Computed values

With r2SCAN, we obtain for Ga8 Nb1 Re1 [Pm-3m, cubic] an energy of formation of -0.18 eV/atom.

With r2SCAN, we obtain for Cr$_{5}$O$_{8}$ [C2/m] an energy of formation of -2.32 eV/atom.

With r²SCAN+D4, we obtain for Au3Br2 [Cmcm] an energy of formation of -0.05 eV/atom.

Calculations on Rb$_{3}$NCl$_{6}$ [Immm] with r2SCAN yield an energy of formation of -1.39 eV/atom.

Calculations on NaNbB$_{2}$O$_{6}$ [Pna2$_{1}$] with r2SCAN yield an energy of formation of -2.64 eV/atom.

Calculations on Mn2SiSe4 [Pnma] with r2SCAN yield an energy of formation of -0.76 eV/atom.

Calculations on La$_{4}$BiO$_{4}$I [Cmmm] with PBE yield an energy of formation of -2.81 eV/atom.

With PBE, we obtain for Al(HF2)3 [P6322] an energy of formation of -2.33 eV/atom.

With r2SCAN, we obtain for TlAgSr2O4 [Cmmm] an energy of formation of -1.76 eV/atom.

Calculations on KMgH3 [Pm-3m] with PBE yield an energy of formation of -0.26 eV/atom.

With r2SCAN, we obtain for Cr$_{5}$Ge$_{3}$ [I4/mcm] an energy of formation of -0.01 eV/atom.

With r2SCAN, we obtain for Mg3P2 [C2/m] an energy of formation of -0.75 eV/atom. Measurements on Mg3P2 (Ia-3) find a formation enthalpy of -464 kJ/mol (298 K).

With r2SCAN, we obtain for BaCO$_{2}$F$_{2}$ [C2/m] an energy of formation of -2.73 eV/atom.

With r²SCAN+rVV10, we obtain for FeCl$_{3}$ [Pnma] an energy of formation of -1.11 eV/atom. In experiments on FeCl3 (R-3), the formation enthalpy is -399.4 kJ/mol (298.15 K, quoted from published thermochemical data).

Calculations on Li2TmScO4 [R-3m] with r2SCAN yield an energy of formation of -3.18 eV/atom.

With r2SCAN, we obtain for LiSc$_{2}$MoC$_{2}$ [P$\bar{6}$m2] an energy of formation of -0.39 eV/atom.

With r2SCAN, we obtain for BaBeGe [P6$_{3}$/mmc] an energy of formation of -0.36 eV/atom.

Calculations on Lu3Os7B2 [R-3m] with PBE yield an energy of formation of -0.28 eV/atom.

Calculations on AuBe$_{2}$N [P$\bar{3}$m1] with r2SCAN yield an energy of formation of -0.67 eV/atom.

With r2SCAN, we obtain for MgCd(CO$_{3}$)$_{2}$ [P$\bar{3}$1c] an energy of formation of -1.85 eV/atom.

With r2SCAN, we obtain for Cs2KCd3 [P63/mmc] an energy of formation of 0.02 eV/atom.

With r2SCAN, we obtain for ScPtSn [Pnma] an energy of formation of -1.03 eV/atom.

With r²SCAN+rVV10, we obtain for GaOF [Pmmn] an energy of formation of -2.44 eV/atom.

With r2SCAN, we obtain for Mn$_{2}$BeB$_{2}$ [Cmmm] an energy of formation of -0.34 eV/atom.

With HSEsol, we obtain for Ba2TaIrSe6 [P-3m1] an energy of formation of -1.36 eV/atom.

Calculations on BaGeF$_{4}$ [P4/nmm] with r2SCAN yield an energy of formation of -3.21 eV/atom.

Calculations on CsH$_{3}$ [R3m] with r²SCAN+rVV10 yield an energy of formation of -0.12 eV/atom.

With r²SCANh, we obtain for La$_{5}$Lu$_{3}$Hf$_{8}$O$_{28}$ [R32] an energy of formation of -3.85 eV/atom.

Calculations on double perovskite La$_{2}$NiOsO$_{6}$ with r2SCAN yield an energy of formation of -2.46 eV/atom.

With r2SCAN, we obtain for BeNi$_{3}$S$_{4}$ [P$\bar{4}$m2] an energy of formation of -0.59 eV/atom.

With r2SCAN, we obtain for YZr5Pb2Se [Amm2] (no spin) an energy of formation of -0.56 eV/atom.

Calculations on Na$_{2}$CaMgF$_{6}$ [R3] with r²SCAN0 yield an energy of formation of -3.65 eV/atom.